Crystal, Symmetry, experiment, Functional, Result
Mg4Pd3Au, R-3m, -, optB88-vdW, average DOS within approximately ±0.2 eV of the Fermi level 0.338 states/eV per atom
SrTa2O6, C2/m, SrTa2O6 (Pnma): volume 13.12 Å³/atom (diffraction), SevenNet-l3i5 (machine-learned potential), volume 15 Å³/atom